Simulation summary

compound  space group  case  method  remark  result  expt.
trigonal AgCdNiF₆  P-31c, #163  -  PBE+U  -  cell length a 5.529 Å; c-axis length 9.566 Å  -
moschelite (mercurous iodide)  I4/mmm, #139  under an applied pressure of 1 GPa  r2SCAN+D3(BJ)  -  mean atomic volume 34 Å³ per atom  HgI (I4/mmm) at ambient pressure: volume 34.92 Å³/atom (150 K, diffraction)
orthorhombic indium(I) iodide  Cmcm, #63  -  r²SCAN  -  compression modulus 14 GPa  -
hexagonal B₂NAs  P-6m2, #187  -  LDA  -  conduction-band effective mass 0.09 m₀  -
4H-germanium  P6₃/mmc, #194  (10-10) biaxial strain, ε = +1.5%  Tersoff (force field)  -  lowest Γ-point phonon frequency excluding acoustic modes (imaginary reported as negative) 74.87 cm⁻¹  -
trigonal Zn₆S₅Se  P3m1, #156  -3% biaxial strain in (0001), no Poisson relaxation  Stillinger-Weber (force field)  -  elastic strain energy 25.75 meV atom⁻¹; average of the two in-plane principal stresses (tension taken as positive) -8.206 GPa  -
zinc-blende GaN  F-43m  at 4.5 GPa  MACE-MPA-0 (machine-learned potential)  -  mean atomic volume 11 Å³ per atom  GaN (P63mc) at ambient pressure: volume 11.52 Å³/atom (diffraction)
orthorhombic Ga₅BAs₆  Pmm2, #25  -  revPBE+D3  doubtful: it includes the strain energy of another functional's geometry  formation energy per atom -0.2 eV per atom  -